{"formula": "cesium yttrium scandium sulfide Cs2YScS4", "sg": "P-3m1", "xc": "r²SCAN", "E_f [eV/atom]": -2.06}
{"formula": "CdHg2In3Sb3O3", "sg": "Cm", "xc": "GGA-PBEsol", "calculated min. direct gap [eV]": 0.291}
{"formula": "SrPd2SiSb", "sg": "I4mm", "xc": "r²SCAN", "E_f [eV/atom]": -0.80}
{"formula": "Cu6SnWSe4S4", "sg": "Imm2", "case": "+1.6% biaxial strain parallel to (010)", "xc": "GGA-PBEsol", "volume per atom [Å3/atom]": 20.9}
{"formula": "AlNbO4", "sg": "P21/c", "xc": "WC", "calculated band gap [eV]": 1.84}
{"formula": "magnesium orthosilicate (Mg2SiO4)", "sg": "P-3m1", "case": "+1.5% biaxial strain parallel to (0001)", "xc": "PET-OMat-S (machine-learned potential)", "volume per atom [Å3/atom]": 11.1, "experiment": "unstrained Mg2SiO4 (Pnma): volume = 10.34 Å³/atom (diffraction)"}
{"formula": "cesium potassium cadmium phosphide CsKCd2P2", "sg": "P-3m1", "xc": "r²SCAN", "remark": "without LO-TO splitting", "highest-frequency Γ mode without LO–TO splitting [cm⁻¹]": 270}
{"formula": "Rb4Sr4AsPBi2", "sg": "I4mm", "xc": "r²SCAN", "volume per atom [Å3/atom]": 43.1}
{"formula": "Lu2BiSbO8", "sg": "C2", "xc": "SevenNet-0 (machine-learned potential)", "E_f [eV/atom]": -2.23}
{"formula": "Ca3ZnSn2 intermetallic", "sg": "P4/mmm", "xc": "BEEF-vdW", "density of states N(E) averaged over approximately EF ± 0.2 eV [states/eV per atom]": 0.457}
{"formula": "Li3Cl2At", "sg": "Imm2", "xc": "optB88-vdW", "volume per atom [Å3/atom]": 25.0}
{"formula": "Al3InPAsSb2", "sg": "Amm2", "case": "on the lattice of Al3GaPAsSb2", "xc": "r2SCAN+D3(BJ)", "calculated band gap [eV]": 0.94}